Calculated properties

compound & space group & system & functional & remark & result & lab value \\
\hline
NiCrLa$_2$O$_6$ & R$\bar{3}$ & - & DFT (r2SCAN) & - & heat of formation -2.82 eV/atom & - \\
La$_2$AsTe & R$\bar{3}$m & (11$\bar{2}$0) plane strained biaxially by -0.5% & hybrid DFT (HSE06) & - & softest optical mode frequency at q = 0 (negative if unstable) 99.49 cm^-1 & - \\
AlIn$_2$Ca$_3$ & P4/mmm & - & DFT (r2SCAN) & - & DOS within ~0.2 eV of E$_F$ 0.447 states/eV per atom; Drude plasma energy ħω_p averaged over directions 5.955 eV; intraband plasma frequency ω$_p$ (E ∥ ab) 5.989 eV; free-carrier plasma energy in the c direction 5.885 eV; ρ$_{0λ}$ averaged over transport directions 13.13 10⁻¹⁶ Ω m²; in-plane ρ$_0$ × λ (⊥ c) 12.96 10⁻¹⁶ Ω m² & - \\
Na$_2$HOCl & P2$_1$/m & - & MACE-MPA-0 (machine-learned potential) & - & heat of formation -1.64 eV/atom & - \\
Pd$_3$ZrSi$_2$ & P6/mmm & - & HISS & without LO-TO splitting & ω$_{max}$(Γ) 415 cm^-1 & - \\
ErCsS$_2$ & R$\bar{3}$m & (0001) plane strained biaxially by +1.2% & PBEsol+SOC & - & largest local spin magnetic moment μ$_{spin}$ 2.600 Bohr magnetons; largest orbital moment magnitude on any atom 3.998 Bohr magnetons & - \\
LiKMoSe4 & I-4 & - & r2SCAN+rVV10 & - & heat of formation -0.75 eV/atom & - \\
AlGaSb$_2$ & Pmm2 & - & DFT (PBEsol) & - & polycrystalline longitudinal elastic wave velocity v$_l$ 4.367 km s⁻¹; polycrystalline shear wave velocity 2.487 km s⁻¹; Debye temperature from elastic constants 268.3 K & - \\
Al$_2$InScN$_4$ & P$\bar{4}$m2 & external pressure of 2.5 GPa & hybrid DFT (HSE06) & - & calculated band gap 3.20 eV & - \\
Au$_2$MgSiSe$_4$ & Pmn2$_1$ & - & r2SCAN+rVV10+SOC & doubtful & reciprocal of the direction-averaged inverse hole effective mass 0.588 m0 & - \\
AlSc$_2$Y$_2$N$_5$ & Immm & - & DFT (r2SCAN) & - & atomic volume 12.3 Å³ per atom & - \\
Li4HgN2 & R-3m & - & TM & - & heat of formation -0.29 eV/atom & - \\
CdHg$_4$S$_5$ & I$\bar{4}$m2 & - & hybrid DFT (HSE06) & doubtful: it includes the strain energy of another functional's geometry & heat of formation -0.36 eV/atom & - \\
pyrite-type silicon dioxide & - & external pressure of 3 GPa & AM05 & - & softest optical mode frequency at q = 0 (negative if unstable) 322.7 cm^-1; average ε$_∞$ 4.001; orientationally averaged refractive index in the long-wavelength limit 2.000; double refraction (n$_e$ − n$_o$) 0.000 & SiO2 (amorphous) at ambient pressure: refractive index 1.46 (infrared); SiO2 (phase not stated) at ambient pressure: electronic permittivity 2.37; SiO2 (quartz (amethyst), P3121) at ambient pressure: size of the birefringence 0.009 (single crystal) \\
ZnAgCu$_2$ & Pm & - & BEEF-vdW & - & atomic volume 14.5 Å³ per atom & - \\
InAgNi$_2$ & P4/mmm & - & hybrid DFT (HSE06) & - & DOS within ~0.2 eV of E$_F$ 0.219 states/eV per atom; G$_{VRH}$ 56.35 GPa; VRH-averaged elastic modulus E 148.4 GPa; elastic constant C$_{11}$ 206.4 GPa; elastic constant C$_{12}$ 76.06 GPa; elastic constant C$_{13}$ 120.8 GPa & - \\
MgHg$_2$CdTe$_4$ & I$\bar{4}$ & - & DFT (PBEsol) & - & effective mass of electrons 0.04 m0 & - \\
Rh$_2$NbMo$_5$ & P$\bar{4}$m2 & - & PET-OMAD-S (machine-learned potential) & - & G$_{VRH}$ 85.71 GPa; VRH-averaged elastic modulus E 230.5 GPa; elastic constant C$_{11}$ 428.3 GPa; elastic constant C$_{12}$ 162.8 GPa; elastic constant C$_{13}$ 157.0 GPa; elastic constant C$_{33}$ 417.7 GPa & - \\
anatase HfO2 & I41/amd & - & DFT (PBEsol) & without LO-TO splitting & ω$_{max}$(Γ) 659 cm^-1 & HfO2 (P21/c): highest zone-centre phonon 773 cm⁻¹ (Raman scattering) \\
CoRuHf$_4$ & I422 & - & r2SCAN+rVV10 & - & DOS within ~0.2 eV of E$_F$ 0.804 states/eV per atom & - \\
Y6AlGaSe4 & C2/m & - & hybrid DFT (HSE06) & - & heat of formation -1.56 eV/atom & - \\
TaNa$_3$SeS$_3$ & Cm & - & SevenNet-0 (machine-learned potential) & - & polycrystalline shear wave velocity 1.068 km s⁻¹; Debye temperature from elastic constants 116.4 K & - \\
AuSc$_2$Ag & Fm$\bar{3}$m & - & hybrid DFT (HSE06) & - & atomic volume 19.7 Å³ per atom & - \\
Rh2FeAl & P4/mmm & - & hybrid DFT (HSE06) & - & elastic constant C$_{13}$ 137.2 GPa; elastic constant C$_{33}$ 365.0 GPa; elastic constant C$_{44}$ 84.55 GPa; largest local spin magnetic moment μ$_{spin}$ 3.631 Bohr magnetons; Hill-averaged Poisson ratio 0.295; polycrystalline longitudinal elastic wave velocity v$_l$ 6.223 km s⁻¹ & - \\
delafossite PdCoO2 & R-3m & +1.2% biaxial strain in the (0001) plane & r2SCAN+SOC & - & atomic volume 10.4 Å³ per atom & - \\
Ni$_2$W & Immm & - & DFT (PBEsol) & - & atomic volume 12.0 Å³ per atom & - \\
ZnTi$_4$ & I4/mmm & +2.4% equibiaxial strain in (100), other strain components zero & DFT (PBEsol) & without LO-TO splitting & ω$_{max}$(Γ) 232 cm^-1 & - \\
Sr$_2$AsCl & R$\bar{3}$m & (0001) plane strained biaxially by +3% & DFT (LDA) & - & elastic strain energy 10.10 meV atom⁻¹; average in-plane stress (tensile positive) 1.846 GPa & - \\
Sc4PSe3 & Pm-3m & -2% biaxial strain in the (111) plane & HSE03 & - & elastic strain energy 6.989 meV atom⁻¹; average in-plane stress (tensile positive) -2.881 GPa & - \\
ZnSnS$_2$ & R3m & (0001) plane strained biaxially by -0.75% & DFT (LDA) & - & atomic volume 22.4 Å³ per atom & - \\
BaSrNb2O6 & Fm-3m & at 10 GPa & HISS & - & softest optical mode frequency at q = 0 (negative if unstable) 99.79 cm^-1 & - \\
ZnCd$_2$S$_3$ & Cmc2$_1$ & - & DFT (r2SCAN) & - & calculated E$_g$ (direct) 1.841 eV & - \\